DFT results

Within B3LYP, alpha-ThC2 is found to have an a-axis length of 6.848 Å, a b lattice parameter of 4.239 Å, a cell length c of 6.852 Å and a lattice angle β of 102.49 °. As measured, it has a = 6.691, b = 4.231, c = 6.744 Å (monoclinic C2/c, powder, on the paper's own axes).
cementite (Fe3C) was studied in BEEF-vdW, where its a-axis length equals 5.082 Å, its b lattice parameter equals 6.721 Å and its cell length c equals 4.512 Å. As measured, it has a = 5.084, b = 6.748, c = 4.515 Å (200 K, diffraction, on the paper's own axes).
thenardite (Na2SO4) (space group Fddd) was studied in B3LYP, where its a-axis length equals 5.900 Å, its b lattice parameter equals 9.933 Å and its cell length c equals 12.359 Å. When Na2SO4 (Fddd) is measured, a = 5.868, b = 9.829, c = 12.302 Å (diffraction, on the paper's own axes).
Within HSEsol, bixbyite Gd2O3 is found to have an a-axis length of 10.716 Å. In experiments on it, a = 10.813 Å.
B6 Sr1 (space group No. 221) was studied in revPBE+D3, where its a-axis length equals 4.161 Å. In experiments on B6 Sr1 (Pm-3m), a = 4.195 Å (CaB6 type).
Within r²SCAN0, Bi4GeTe7 (space group P-3m1) is found to have an a-axis length of 4.354 Å and a cell length c of 25.148 Å. When it is measured, a = 4.36 Å (GeSb4Te7 type, trigonal).
In6 S7 (space group No. 11) was studied in HSE06+D3, where its a-axis length equals 9.004 Å, its b lattice parameter equals 3.850 Å, its cell length c equals 16.915 Å and its lattice angle β equals 101.48 °. Measurements on In6 S7 (P21/m) find a = 9.088 Å (on the paper's own axes).
Within BLYP, Rh1 Si1 (space group No. 14) is found to have an a-axis length of 4.716 Å, a b lattice parameter of 4.594 Å, a cell length c of 5.830 Å and a lattice angle β of 113.76 °. As measured, it has a = 4.588, b = 4.568, c = 5.535 Å (on the paper's own axes).